First-principles data

According to DFT (r2SCAN), Fe₃NiO (space group No. 221) (at the lattice parameters of Fe₃NiN) has a DOS at E_F of 0.748 states/eV per atom, an electron spin polarization in an energy window around E_F of -84.44 % and a highest spin moment of any atom of 2.543 Bohr magnetons. At the PET-OMAD-S (machine-learned potential) level, In₆N₅P (space group No. 156) shows a cell volume per atom of 16.9 Å^3/atom. According to MACE-MPA-0 (machine-learned potential), Fe₃Si (space group No. 225) has a cell volume per atom of 11.2 Å^3/atom. Experiment gives it a volume of 11.24 Å³/atom (diffraction). According to PET-OMAD-S (machine-learned potential), HfTi₃N₄ (space group No. 65) (ε_biax = -1% in the (001) plane) has a cell volume per atom of 9.7 Å^3/atom. At the PBE+D3(BJ) level, Re₄S₅Se₃ (space group No. 6) (ε_biax = -1.5% in the (001) plane) shows a maximum distance from Re to its first-shell neighbors of 3.006 Å and an out-of-plane strain ε_⊥ for the (001) orientation of 1.125 %. At the PBE+D3(BJ) level, InB₂As₃ (space group No. 187) (at 1 gigapascals) shows a cell volume per atom of 17.9 Å^3/atom. According to DFT (PBEsol), TaV₃O₈ (space group No. 65) has a mass per unit volume of 6.268 g/cm^3, an average nearest-neighbor distance of 1.933 Å, an a of 6.483 Å, a lattice parameter b of 6.517 Å, a lattice constant c of 5.791 Å and an average nearest-neighbor distance at the 6-coordinate Ta site of 1.986 Å. According to RPBE, cuprite (Cu₂O) has a cell volume per atom of 14.0 Å^3/atom. Measurements on it find a volume of 12.97 Å³/atom (diffraction). At the PBE+D3(BJ) level, WMoSe₂Te₂ (space group No. 187) (ε_biax = +1.2% in the (0001) plane) shows an a of 3.416 Å, a lattice constant c of 13.19 Å, a mass per unit volume of 8.636 g/cm^3, an average nearest-neighbor distance of 2.631 Å, a shortest Se–neighbor distance in the first coordination shell of 2.563 Å and a maximum distance from Se to its first-shell neighbors of 2.563 Å. According to DFT (LDA), Sb₂CoAlO₆ (space group No. 25) has a highest spin moment of any atom of 2.823 Bohr magnetons. According to GFN1-xTB (tight binding), a freestanding sheet of W₃MoS₈ (in-plane uniaxial ε = -1%, ⊥ shortest lattice translation) has a calculated band-gap energy of 2.01 eV. At the revPBE level, HfPtS₄ (space group No. 10) shows a calculated band-gap energy of 0.72 eV.